Calculated properties

[PET-MAD-S 1.6+D3(BJ) (machine-learned potential)] β-NaS in P63/mmc: formation energy from the elements = -1.12 eV per atom; vs expt.: formation enthalpy -398 kJ/mol for Na2S2 (powder, 298.15 K, experimental value quoted from the National Bureau of Standards tables)